## ZnAs (Pbca), -0.8% uniaxial strain along [010]
PET-MAD-S 1.6 (machine-learned potential) results
mean phonon thermal conductivity κph at a temperature of 300 K: 3.405 W/(m K)
mean κ_lat of the monoisotopic crystal at T = 300 K: 3.422 W/(m K)
measured: unstrained ZnAs (Pbca): thermal conductivity 2 W/(m K) (295 K, total conductivity measured at 2-400 K)

## Au3Li (Fmmm)
PBEsol results
remark: doubtful: it relaxed to a cell whose proportions differ from the given one's by over 8%
cell volume per atom: 16.0 A^3/atom
measured: Au3Li (Pm-3m): volume 15.68 Å³/atom (diffraction)

## hexagonal Sr2CaI6 (P-62m)
r²SCAN+D3(BJ)-ATM results
remark: doubtful: the cell and its end members may not have kept one structure
ΔE_mix vs. P-62m SrI2 and P-62m CaI2: -9.398 meV/atom

## CaMgAg2Zn (F222)
r²SCAN+D3(BJ)-ATM+SOC results
theoretical energy gap: 0.00 eV

## orthorhombic Ga3AsSb2 (Pmm2)
TASK results
theoretical energy gap: 0.57 eV

## tetragonal RbCs2TeF (P4/mmm)
PBEsol results
cell volume per atom: 36.6 A^3/atom

## RuAl2 (Fddd)
PET-OMAD-S (machine-learned potential) results
remark: without LO-TO splitting
maximum zone-center phonon frequency (no LO-TO splitting): 458 cm-1

## tetragonal GaBP2 (P-4m2), at 2 GPa
r²SCAN results
cell volume per atom: 15.4 A^3/atom

## orthorhombic Rb2TlI3 (Immm), +0.75% biaxial strain in the (001) plane
PET-OMat-S (machine-learned potential) results
E(ε) − E(0): 0.309 meV/atom
mean in-plane normal stress in the tension-positive convention: 0.130 GPa

## trigonal RhPt2Ga2 (P-3m1)
LDA results
elastic stiffness c33: 284.9 GPa
elastic stiffness c44: 59.36 GPa
Poisson's ratio (Voigt–Reuss–Hill average): 0.350
polycrystalline longitudinal sound velocity: 4.482 km s⁻¹
aggregate shear-wave velocity VS: 2.151 km s⁻¹
elastic Debye temperature θD: 291.8 K

## monoclinic Hf10PbSi (C2/m)
r²SCAN results
enthalpy of formation: -0.09 eV/atom

## monoclinic Ba2Sr2AsSbBr2 (P2/m)
vdW-DF3-opt1 results
cell volume per atom: 36.7 A^3/atom

## BaAu3Ga2 (P6/mmm), on the lattice of BaPd3Ga2
MACE-MPA-0 (machine-learned potential) results
remark: without LO-TO splitting
maximum zone-center phonon frequency (no LO-TO splitting): 226 cm-1

## cubic MgZrRuRh (F-43m)
HSE06 results
enthalpy of formation: -0.74 eV/atom

## tetragonal Ti3Fe2Zn (P4/mmm), at 7.5 GPa
r²SCAN results
lowest q = 0 optical phonon frequency ν_opt (minus sign if imaginary): 109.7 cm-1

## rhombohedral ordered In0.4Ga0.6P0.6As0.4 (R3m), +1.5% biaxial strain in the (11-20) plane
r²SCAN results
perpendicular strain ε⊥ along the (11-20) normal: -0.831 %

## tetragonal BaPdZn2Si (I4mm), +3% shear strain between [110] and [001]
SevenNet-l3i5 (machine-learned potential) results
lowest q = 0 optical phonon frequency ν_opt (minus sign if imaginary): 62.93 cm-1

## tetragonal GaAl2P3 (I-4m2)
r²SCAN results
unit-cell parameter a: 3.866 Å
length of lattice vector c: 16.38 Å
density: 2.938 g cm⁻³
avg. NN distance rNN: 2.365 Å
shortest P–neighbor distance in the first coordination shell: 2.364 Å
maximum first-shell P–neighbour separation r_max: 2.368 Å

## monoclinic Ba2SnPbO6 (C2/m)
HSE06 results
shortest Ba–neighbor distance in the first coordination shell: 2.729 Å
maximum first-shell Ba–neighbour separation r_max: 3.227 Å

## orthorhombic Na2HgBr3Cl (Amm2)
r²SCAN results
me*: 0.47 m0

## Al5PSb4 (I-4), +1.2% biaxial strain in the (001) plane
LAK results
E(ε) − E(0): 2.504 meV/atom
mean in-plane normal stress in the tension-positive convention: 1.156 GPa

## tetragonal In2AlNAs2 (I-4m2)
PBEsol results
cell volume per atom: 21.6 A^3/atom

## tetragonal ZrTiCl5F (I4mm)
r²SCAN results
remark: not the ground state
enthalpy of formation: -2.17 eV/atom

## rhombohedral TlSiP (R3m), on the lattice of AlSiP
HSE06 results
theoretical energy gap: 0.67 eV